| crystal | symmetry | case | functional | result | experiment |
|---|---|---|---|---|---|
| KCu3S2 | P-3m1 | - | HSE06 | computed minimum direct band gap 2.63 eV | KCu3S2 (C2/m): band gap = 1.46 eV (powder, UV-vis absorption) |
| Cs2MnP2 | Ibam | - | r2SCAN | density ρ 3.75 g/cc; ΔE vs. competing phases 107 meV atom⁻¹; cohesive energy Ec 2.78 eV atom⁻¹; total density of states (TDOS) at EF 0.26 per eV per atom | - |
| orthorhombic Lu2ZrO5 | #63 | - | r2SCAN | computed E_gap 4.55 eV | - |
| monoclinic K2CoCrS4 | #5 | - | r2SCAN | density ρ 2.68 g/cc; ΔE vs. competing phases 39 meV atom⁻¹; cohesive energy Ec 3.73 eV atom⁻¹ | - |
| rhombohedral RbFe(CN)3 | #160 | - | r2SCAN | computed minimum direct band gap 2.63 eV | - |
| cubic Ba2LaBiO6 | #225 | - | r2SCAN | V/N 17.3 Å³/atom | - |
| orthorhombic CN2S2Cl2 | #57 | - | r²SCAN+D4 | computed E_gap 1.04 eV | - |
| orthorhombic Rb2NiP2 | #63 | temperature: 300, doping: 20 | scattering in proportion to the density of states in r²SCAN with spin-orbit coupling | n-type Seebeck coefficient S (n = 10²⁰ cm⁻³, T = 300 K, scattering rate ∝ DOS) -189 μV/K; thermoelectric power for 10²⁰ holes/cm³ at 300 K in the DOS scattering model 296 μV/K | - |
| tetragonal Ba2PtH4 | #139 | - | r2SCAN | density ρ 6.44 g/cc; ΔE vs. competing phases -1 meV atom⁻¹; cohesive energy Ec 3.42 eV atom⁻¹ | - |
| rhombohedral NaLi2AlF6 | #146 | - | r²SCAN+rVV10 | density ρ 3.01 g/cc; ΔE vs. competing phases 30 meV atom⁻¹; cohesive energy Ec 4.80 eV atom⁻¹ | - |
| NaPaN2 | I41/amd | no spin | r2SCAN | bulk modulus B0 138 GPa | - |
| monoclinic LaNb3O6 | #8 | - | G0W0@r²SCAN | offset of the lowest direct bandgap above the fundamental bandgap in one-shot GW before excitonic corrections 0.32 eV | - |
| V2FeBeAs2 | P-4m2 | - | r²SCAN+rVV10 | V/N 12.9 Å³/atom | - |
| trigonal K2IrF6 | #164 | - | r2SCAN | total magnetic moment per atom 0.00 μ_B/atom | - |
| monoclinic TlFeCl3F | #6 | - | HSE06 | V/N 30.3 Å³/atom | - |
| CsPO3 | Cmc21 | - | PBE | V/N 20.9 Å³/atom | - |
| orthorhombic ScV2B4 | #71 | - | r2SCAN | ΔHf -0.82 eV atom⁻¹ | - |
| trigonal LiBeAlF6 | #149 | - | r2SCAN | ΔHf -3.43 eV atom⁻¹ | - |
| cubic KNa2Sb | #225 | - | r2SCAN | density ρ 2.99 g/cc; cohesive energy Ec 1.98 eV atom⁻¹ | - |
| tetragonal YMn2B2 | #139 | - | PBE | ΔHf -0.36 eV atom⁻¹ | - |
| hexagonal SrAgGe | #187 | - | r2SCAN | V/N 24.9 Å³/atom | - |
| tetragonal SrY2BeO5 | #140 | - | PBE | ΔHf -3.17 eV atom⁻¹ | - |
| rhombohedral Ra2BiTaO6 | #155 | - | HSE06 | ΔHf -2.48 eV atom⁻¹ | - |
| triclinic SrAs2S4 | #1 | - | r2SCAN | ΔHf -0.79 eV atom⁻¹ | - |
| Li2MgTiO4 | P4122 | - | the RPA on the volume (on PBEsol's orbitals) | V_RPA 8.92 Å³/atom | - |
| monoclinic Mn2O(AsO4) | #15 | - | r²SCAN+U | current spin polarization along the optimal direction 0.0 %; maximal altermagnetic spin-splitting energy 0.00 eV; mean altermagnetic band splitting 0.000 eV; energy of the lowest non-altermagnetic order relative to the lowest altermagnetic order -0.1 meV per magnetic atom | - |
| TiSe2 | P-3m1 | - | PBE | density ρ 4.68 g/cc; cohesive energy Ec 4.63 eV atom⁻¹; total density of states (TDOS) at EF 0.30 per eV per atom | density = 5.26 g/cm³ (hexagonal), cohesive energy = 4.49 eV per atom (heats of formation) |
| orthorhombic Ag2NiCl4 | #65 | - | PBE | total magnetic moment per atom 0.00 μ_B/atom | - |
| orthorhombic CeNi2Al5 | #71 | - | PBEsol | log10 of the Kondo temperature TK in K 1.9; P(4f⁰) for Ce (Kondo model) 4 %; 4f hybridization strength averaged over the 3 eV below the Fermi level 95 meV | - |
| rhombohedral Mg2CdF6 | #148 | - | r²SCAN+rVV10 | computed dE_g/d ln V 0.41 eV; bandgap shift per unit pressure -14.6 meV per GPa; computed derivative of the smallest direct bandgap with respect to ln V 0.07 eV | - |
| rhombohedral PH3Cl2 | #160 | - | r²SCAN+D4 | total magnetic moment per atom 0.00 μ_B/atom | - |
| tetragonal Ca2BeSi2O7 | #113 | - | r2SCAN | total magnetic moment per atom 0.00 μ_B/atom | - |